{"compound": "Ta2RuPt", "space_group": "I4/mmm", "method": "DFT-r2SCAN", "DOS near EF (about ±0.2 eV) [states/eV per atom]": 0.625, "mean Fermi speed [10⁵ m/s]": 5.908, "Drude plasma energy ħω_p averaged over directions [eV]": 6.220, "ab-plane unscreened plasma frequency [eV]": 6.812, "bare c-axis plasma frequency ωp,c [eV]": 4.822, "orientation-averaged ρλ product [10⁻¹⁶ Ω m²]": 8.493}
{"compound": "hexagonal HfB2", "system": "at 5 GPa", "method": "DFT-PBEsol", "DOS near EF (about ±0.2 eV) [states/eV per atom]": 0.097, "Drude plasma energy ħω_p averaged over directions [eV]": 4.778, "ab-plane unscreened plasma frequency [eV]": 4.868, "bare c-axis plasma frequency ωp,c [eV]": 4.592, "orientation-averaged ρλ product [10⁻¹⁶ Ω m²]": 21.48, "basal-plane resistivity scaling figure of merit (ρ0λ) [10⁻¹⁶ Ω m²]": 20.67}
{"compound": "AlRu", "space_group": "P6_3/mmc", "system": "on the lattice of AlCu", "method": "vdW-DF-cx", "DOS near EF (about ±0.2 eV) [states/eV per atom]": 0.796, "mean Fermi speed [10⁵ m/s]": 4.313}
{"compound": "γ-MoC", "space_group": "P-6m2", "system": "+1.5% uniaxial strain along [11-20], other dimensions held", "method": "DFT-PBE", "DOS near EF (about ±0.2 eV) [states/eV per atom]": 0.219, "mean Fermi speed [10⁵ m/s]": 5.493, "Drude plasma energy ħω_p averaged over directions [eV]": 4.128, "orientation-averaged ρλ product [10⁻¹⁶ Ω m²]": 16.67, "E_strain [meV per atom]": 4.384, "longitudinal stress in uniaxial tension (+) or compression (−) [GPa]": 8.834}
{"compound": "K", "space_group": "Fm-3m", "method": "RPBE", "DOS near EF (about ±0.2 eV) [states/eV per atom]": 0.659, "mean Fermi speed [10⁵ m/s]": 9.081, "Drude plasma energy ħω_p averaged over directions [eV]": 4.675, "orientation-averaged ρλ product [10⁻¹⁶ Ω m²]": 20.97, "total energy with respect to the body-centered cubic phase [meV per atom]": 21.56, "experiment": "K (Im-3m): plasma energy = 3.94 eV (from optical plasma edge, core polarisation neglected)"}
{"compound": "L11 PtCu", "method": "DFT (LDA)", "DOS near EF (about ±0.2 eV) [states/eV per atom]": 0.430, "mean Fermi speed [10⁵ m/s]": 7.351}
{"compound": "B19 WIr", "system": "+1.5% biaxial strain in the (001) plane", "method": "DFT-PBE", "DOS near EF (about ±0.2 eV) [states/eV per atom]": 0.629, "mean Fermi speed [10⁵ m/s]": 5.658, "E_strain [meV per atom]": 14.38, "mean in-plane stress σ∥ (positive = tensile) [GPa]": 10.05}
{"compound": "Mo", "space_group": "Im-3m", "method": "PW91+SOC", "DOS near EF (about ±0.2 eV) [states/eV per atom]": 0.625, "mean Fermi speed [10⁵ m/s]": 7.949}
{"compound": "A15 Nb3Ga", "space_group": "Pm-3n", "method": "DFT-PBEsol", "DOS near EF (about ±0.2 eV) [states/eV per atom]": 1.494}
{"compound": "LaIrSi3", "space_group": "I4mm", "system": "+2% biaxial strain in the (001) plane, other dimensions held", "method": "DFT-r2SCAN", "DOS near EF (about ±0.2 eV) [states/eV per atom]": 0.316, "E_strain [meV per atom]": 12.72, "mean in-plane stress σ∥ (positive = tensile) [GPa]": 5.384}
{"compound": "PtCuAl3", "space_group": "P3m1", "method": "DFT-PBE", "DOS near EF (about ±0.2 eV) [states/eV per atom]": 0.207}
{"compound": "ZrAgCuAl", "space_group": "P4mm", "system": "on the lattice of TiAgCuAl", "method": "DFT-r2SCAN", "DOS near EF (about ±0.2 eV) [states/eV per atom]": 0.583, "mean Fermi speed [10⁵ m/s]": 4.808}
{"compound": "CSi7", "space_group": "P-4m2", "method": "DFT-PBEsol", "DOS near EF (about ±0.2 eV) [states/eV per atom]": 0.057}
{"compound": "TaSi2C3", "space_group": "I-4m2", "method": "DFT-PBEsol", "DOS near EF (about ±0.2 eV) [states/eV per atom]": 0.355, "Voigt–Reuss–Hill shear modulus [GPa]": 80.76, "E_VRH [GPa]": 215.0, "elastic stiffness constant C11 [GPa]": 396.0, "elastic stiffness constant C12 [GPa]": 77.40, "elastic stiffness constant C13 [GPa]": 160.0}
{"compound": "Ti3CN2", "space_group": "I4/mmm", "system": "on the lattice of Zr3CN2", "method": "WC", "DOS near EF (about ±0.2 eV) [states/eV per atom]": 0.460}
{"compound": "Ta", "space_group": "Im-3m", "system": "-0.75% biaxial strain in the (001) plane", "method": "optB88-vdW", "DOS near EF (about ±0.2 eV) [states/eV per atom]": 1.358, "mean Fermi speed [10⁵ m/s]": 5.918, "E_strain [meV per atom]": 1.408, "mean in-plane stress σ∥ (positive = tensile) [GPa]": -1.709}
{"compound": "L12 NbRh3", "system": "on the lattice of HfRh3", "method": "PW91", "DOS near EF (about ±0.2 eV) [states/eV per atom]": 0.657, "mean Fermi speed [10⁵ m/s]": 4.769}
{"compound": "Mo2AsB", "space_group": "P-6m2", "method": "DFT-r2SCAN", "DOS near EF (about ±0.2 eV) [states/eV per atom]": 0.371, "mean Fermi speed [10⁵ m/s]": 4.380, "Voigt–Reuss–Hill shear modulus [GPa]": 133.8, "E_VRH [GPa]": 336.7, "elastic stiffness constant C11 [GPa]": 338.8, "elastic stiffness constant C12 [GPa]": 134.9}
{"compound": "L10 AuCu", "method": "DFT-PBE", "DOS near EF (about ±0.2 eV) [states/eV per atom]": 0.307}
{"compound": "CaRu2P2", "space_group": "I4/mmm", "method": "DFT-r2SCAN", "DOS near EF (about ±0.2 eV) [states/eV per atom]": 0.253, "Drude plasma energy ħω_p averaged over directions [eV]": 4.223, "ab-plane unscreened plasma frequency [eV]": 3.879, "bare c-axis plasma frequency ωp,c [eV]": 4.837, "orientation-averaged ρλ product [10⁻¹⁶ Ω m²]": 18.45, "basal-plane resistivity scaling figure of merit (ρ0λ) [10⁻¹⁶ Ω m²]": 21.47}
{"compound": "PdCuSn2", "space_group": "P-3m1", "method": "DFT-PBEsol", "DOS near EF (about ±0.2 eV) [states/eV per atom]": 0.335, "mean Fermi speed [10⁵ m/s]": 10.11, "Voigt–Reuss–Hill shear modulus [GPa]": 34.94, "E_VRH [GPa]": 94.46, "elastic stiffness constant C11 [GPa]": 133.7, "elastic stiffness constant C12 [GPa]": 98.47}
{"compound": "shandite Ni3Sn2S2", "system": "+2.4% uniaxial strain along [0001]", "method": "DFT-PBEsol", "DOS near EF (about ±0.2 eV) [states/eV per atom]": 0.550, "E_strain [meV per atom]": 3.949, "longitudinal stress in uniaxial tension (+) or compression (−) [GPa]": 3.078}
{"compound": "RuO2", "space_group": "P42/mnm", "system": "+1% uniaxial strain along [001], other dimensions held", "method": "DFT-PBEsol", "DOS near EF (about ±0.2 eV) [states/eV per atom]": 0.562, "Drude plasma energy ħω_p averaged over directions [eV]": 3.564, "ab-plane unscreened plasma frequency [eV]": 3.559, "bare c-axis plasma frequency ωp,c [eV]": 3.572, "orientation-averaged ρλ product [10⁻¹⁶ Ω m²]": 12.01, "basal-plane resistivity scaling figure of merit (ρ0λ) [10⁻¹⁶ Ω m²]": 12.32, "experiment": "RuO2 (P42/mnm): plasma energy = 3.16 eV (in the basal plane, for light polarised along a, at 10 K and at room temperature, from optical reflectivity, on a single crystal); unstrained RuO2 (P42/mnm): plasma energy = 5.22 eV (Drude term of Drude-Lorentz fit, bulk)"}
{"compound": "L12 Ni3Ge", "space_group": "Pm-3m", "method": "DFT-PBEsol", "remark": "doubtful: the average over energy may be far from the value at the Fermi level itself, and can even change the other way", "DOS near EF (about ±0.2 eV) [states/eV per atom]": 0.589, "mean Fermi speed [10⁵ m/s]": 1.440}
{"compound": "beta-brass (CuZn)", "space_group": "Pm-3m", "system": "at 12 GPa", "method": "RPBE", "remark": "doubtful", "DOS near EF (about ±0.2 eV) [states/eV per atom]": 0.244}
{"compound": "fcc Au", "system": "at 6 GPa", "method": "DFT-r2SCAN", "DOS near EF (about ±0.2 eV) [states/eV per atom]": 0.265, "mean Fermi speed [10⁵ m/s]": 14.41}
{"compound": "LaCo2B2", "space_group": "I4/mmm", "system": "+2% uniaxial strain along [001]", "method": "PBEsol+SOC", "DOS near EF (about ±0.2 eV) [states/eV per atom]": 0.444}
{"compound": "hcp Hf", "space_group": "P63/mmc", "method": "DFT-PBE", "DOS near EF (about ±0.2 eV) [states/eV per atom]": 0.791}
{"compound": "rock-salt ScS", "space_group": "Fm-3m", "method": "revPBE", "DOS near EF (about ±0.2 eV) [states/eV per atom]": 0.503, "mean Fermi speed [10⁵ m/s]": 7.577}
{"compound": "LuAuGe", "space_group": "P6_3mc", "system": "on the lattice of LaAuGe", "method": "DFT-PBE", "DOS near EF (about ±0.2 eV) [states/eV per atom]": 0.314}
{"compound": "VMoN2", "space_group": "Pmm2", "method": "DFT-PBE", "DOS near EF (about ±0.2 eV) [states/eV per atom]": 0.471, "mean Fermi speed [10⁵ m/s]": 3.905}
{"compound": "shandite-type Rh3Sn2S2", "method": "DFT-PBE", "DOS near EF (about ±0.2 eV) [states/eV per atom]": 0.617}